Calculated properties

formula	symmetry	system	method	remark	formation energy [eV per atom]	lab value
PtNiSn2	Pnnm	-	SevenNet-l3i5 (machine-learned potential)	-	-0.4	-
ordered MoS0.25Se0.25Te1.5	Pm	atomically thin sheet, 1 ML	PBE+D3(BJ)	-	-0.3	-
Ca1 Mg5 O12 W2	P-1	-	PBEsol	-	-2.6	-
Ca2N	R-3m	-	PBE+D3(BJ)	doubtful: it includes the strain energy of another functional's geometry	-0.9	-
ordered In0.25Ga0.25Al0.5Sb	I-42m	-	LDA	-	-0.2	-
HfTi2NiSi4	Pm	-	LDA	doubtful: it includes the strain energy of another functional's geometry	-0.6	-
Ag4 Au1 In5 Sn2	Cm	-	r²SCAN	-	0.0	-
Re1 Ru1	P-3m1	-	PBE	-	0.0	-
La1 O8 Si2 Ta1	I-4m2	-	r²SCAN	doubtful: it includes the strain energy of another functional's geometry	-3.1	-
monoclinic In2Ge2O7	-	-	TPSS	doubtful: it includes the strain energy of another functional's geometry	-1.7	-
Cu5 Pt1	P-3m1	-	r²SCAN	doubtful: it includes the strain energy of another functional's geometry	0.0	-
Cr1 N2 Ta1	Cm	-	PET-OMat-S (machine-learned potential)	not the ground state	-0.6	-
C1 Cr2	P-3m1	-	PBEsol	-	-0.1	-
Li1 P1 Se2	Cc	-	r²SCAN	-	-0.6	-
ordered Al0.25In0.75P0.5As0.5	P1	-	PET-OMAD-S+D3(BJ) (machine-learned potential)	-	-0.2	-
B1 NaBr	-	-	PET-MAD-S 1.6+D3(BJ) (machine-learned potential)	-	-2.0	formation enthalpy = -359.9 kJ/mol, or -1.865 eV/atom (298 K, thermochemical tables)
Al5BN6	P-62m	-	LDA	doubtful: it includes the strain energy of another functional's geometry	-1.1	-
ordered ZnSe0.2Te0.8	I-4	-	PET-MAD-S 1.6 (machine-learned potential)	-	-0.6	-
ordered Sn0.75Ge0.25Te	R3m	-	PET-OMAD-S (machine-learned potential)	-	-0.2	-
ordered In0.6Ga0.4P0.8As0.2	R3m	-	PET-OMat-S (machine-learned potential)	-	-0.3	-
SnGeSb4Te6Se2	-	sheet	PBE	doubtful: it includes the strain energy of another functional's geometry	-0.1	-
C1 N2 Nb1 Zr2	Cm	-	PET-MAD-S 1.6 (machine-learned potential)	-	-1.2	-
Ga1 Nb1 S2 Se2	Pm	atomically thin sheet, 1 ML	PBE+D3(BJ)	-	-0.6	-
Hf1 O6 Si1 Sr2	Fm-3m	-	r²SCAN	-	-3.4	-
Cd2 O4 Sn1	Pbam	-	PBEsol	-	-1.4	-
carobbiite (KF)	-	-	LDA	doubtful: it includes the strain energy of another functional's geometry	-2.9	formation enthalpy = -134.46 kcal/mol (rock-salt)
Al1 B3 N2 P2	Cm	atomically thin sheet, 1 ML	PBE+D3(BJ)	-	-0.3	-
GeSb2Se2Te2	R3m	-	rev-vdW-DF2	-	-0.2	-
rhombohedral Bi2Se3	R-3m	sheet, 1 layer	LDA	doubtful: it includes the strain energy of another functional's geometry	-0.3	-
ordered Zr0.5Ti0.5Si	Pmn2_1	-	LDA	doubtful: it includes the strain energy of another functional's geometry	-0.9	-
Al1 B3 Sb4	P-43m	-	PBEsol	-	0.4	-
In3 La1	Pm-3m	-	vdW-DF-C09	doubtful: it includes the strain energy of another functional's geometry	-0.5	formation enthalpy = -209 kJ/mol (AuCu3 type, 298 K, calorimetry)